DFT-PBEsol predicts that N₂NbZr (P6̄m2) has a crystal density of 7.812 g/cc, an average nearest-neighbor distance of 2.234 Å, a unit-cell parameter a of 3.008 Å, a lattice constant c of 5.756 Å and a Nb-site bond length averaged over the 6 nearest neighbours of 2.213 Å.

DFT-PBE predicts that CdO₂Sn (I4mm) has a crystal density of 5.794 g/cc and an average nearest-neighbor distance of 2.197 Å.

PBE+D3(BJ) gives HfReS2Se2 (P3m1) a crystal density of 7.927 g/cc, an average nearest-neighbor distance of 2.511 Å, a unit-cell parameter a of 3.430 Å, a lattice constant c of 12.07 Å and a Hf-site bond length averaged over the 6 nearest neighbours of 2.587 Å.

DFT-PBEsol gives CeC₃O₆H₃ (R3m) a crystal density of 3.446 g/cc, an average nearest-neighbor distance of 1.288 Å, a unit-cell parameter a of 10.65 Å, a lattice constant c of 4.050 Å and a Ce-site bond length averaged over the 9 nearest neighbours of 2.526 Å. Measurements on it find a = 10.706, c = 4.12 Å (296 K, diffraction).

DFT (LDA) predicts that L11 CuNi (R3̄m) has a crystal density of 9.740 g/cc, an average nearest-neighbor distance of 2.446 Å, a unit-cell parameter a of 2.446 Å, a lattice constant c of 12.06 Å and a Cu-site bond length averaged over the 12 nearest neighbours of 2.452 Å.

DFT-PBE predicts that Ge₂SSe (Pmmn) has a crystal density of 4.718 g/cc, an average nearest-neighbor distance of 2.569 Å, a unit-cell parameter a of 3.859 Å, a unit-cell edge length b of 5.630 Å, a lattice constant c of 8.303 Å and a Ge-site bond length averaged over the 6 nearest neighbours of 2.837 Å.

PBE+D3(BJ) predicts that In2Sb2SeTe5 (R3m) has a crystal density of 6.596 g/cc, an average nearest-neighbor distance of 2.954 Å, a unit-cell parameter a of 4.244 Å, a lattice constant c of 57.62 Å and an In-site bond length averaged over the 6 nearest neighbours of 2.957 Å.

DFT-PBE gives zinc-blende CdSe (F4̄3m) (under uniaxial strain of -1.5% in the [001] direction) a crystal density of 5.344 g/cc, an average nearest-neighbor distance of 2.683 Å, a shortest Cd nearest-neighbour distance of 2.683 Å, a maximum distance from Cd to its first-shell neighbors of 2.683 Å and an average Poisson strain of 0.617 %. In the lab, unstrained CdSe (zincblende, F-43m) shows a density of 5.7 g/cm³ (300 K).

DFT-PBEsol predicts that Hf4VCN4 (R3m) has a crystal density of 12.63 g/cc, an average nearest-neighbor distance of 2.206 Å, a unit-cell parameter a of 3.160 Å, a lattice constant c of 38.00 Å and a V-site bond length averaged over the 6 nearest neighbours of 2.143 Å.

DFT-PBEsol predicts that Hg₂MgSe₆Zn₃ (P1) (P1-type order, 43% pairs of dissimilar atoms) has a crystal density of 6.059 g/cc, an average nearest-neighbor distance of 2.487 Å, a unit-cell parameter a of 7.169 Å, a unit-cell edge length b of 9.236 Å and a lattice constant c of 9.254 Å.

DFT-PBEsol gives AgCu4PdSn2 (R3m) a crystal density of 9.742 g/cc, an average nearest-neighbor distance of 2.663 Å, a unit-cell parameter a of 4.396 Å, a lattice constant c of 21.56 Å and a Pd-site bond length averaged over the 8 nearest neighbours of 2.672 Å.

DFT-PBEsol gives CdO₆Sn₂Zn (R3) (R3-type order, 50% pairs of dissimilar atoms) a crystal density of 6.958 g/cc, an average nearest-neighbor distance of 2.040 Å, a unit-cell parameter a of 5.437 Å and a lattice constant c of 28.60 Å.